Compound, Space group, Case, Functional, V/N [Å3/atom], measured
W2V, "C2/m, #12", -, vdW-DF3-opt1, 14.9, -
PtZr6Sb2, "P-62m, #189", -, HSE06, 21.8, -
MoPdNi2Ge2, P4mm, -, HSE06, 13.4, -
CsLiCdO2, C2/m, -, MACE-MPA-0 (machine-learned potential), 18.3, -
MgBa2F6, "I4/mmm, #139", +0.75% biaxial strain in the (001) plane, r²SCAN, 14.9, -
NiRu3Mo2, "P3m1, #156", -, PBEsol, 13.6, -
SnIn2CuSr, "I4mm, #107", -, r²SCAN, 25.1, -
AlB2-type ZrB2, -, +0.5% biaxial strain in the (10-10) plane, LDA, 10.0, unstrained ZrB2 (P6/mmm): volume = 10.18 Å³/atom (diffraction)
Bi2BeCs4, "R-3m, #166", -, LDA, 47.3, -
Ba2Pd2Si3Ge3, C2, -, BLYP, 22.8, -
zinc-blende ZnSe, F-43m, +3% uniaxial strain along [111], Stillinger-Weber (force field), 23.0, unstrained ZnSe (F-43m): volume = 22.55 Å³/atom (diffraction)
AlScO3, "P21/m, #11", -, HSE06, 11.8, "AlScO3 (Pnma): volume = 9.30 Å³/atom (293 K, diffraction)"
Ag2SrSiS4, "I222, #23", -, r2SCAN0, 21.9, -
GaAlN2, "R3m, #160", +1.6% biaxial strain in the (0001) plane, vdW-DF-C09, 11.4, -
Cd2Hg2SeTe3, P3m1, -, Stillinger-Weber (force field), 32.4, -
NaCaLaCl6, P3, -, PET-MAD-S 1.6 (machine-learned potential), 23.8, -